DFT results

Compound & Space group & System & experiment & Method & Remark & Highest phonon wavenumber at q = 0 (without LO–TO splitting) [cm^-1] \\
\hline
lead tin oxide PbSnO3 & P4mm, No. 99 & at the lattice parameters of PbTiO3 & - & PBE & doubtful: it relaxed to a cell whose proportions differ from the given one's by over 8%; without LO-TO splitting & 686 \\
cubic K2SiF6 & - & - & highest zone-centre phonon = 740 cm⁻¹ (powder, infrared absorption in Nujol mull) & PBE & without LO-TO splitting & 692 \\
lithium niobate-type MgTiO3 & - & - & MgTiO3 (R-3): highest zone-centre phonon = 714 cm⁻¹ (powder, 293 K, Raman spectroscopy) & SevenNet-0+D3(BJ) (machine-learned potential) & without LO-TO splitting & 766 \\
intermetallic Ti3Ni3Al2 & Pm, No. 6 & - & - & MEAM (force field) & without LO-TO splitting & 494 \\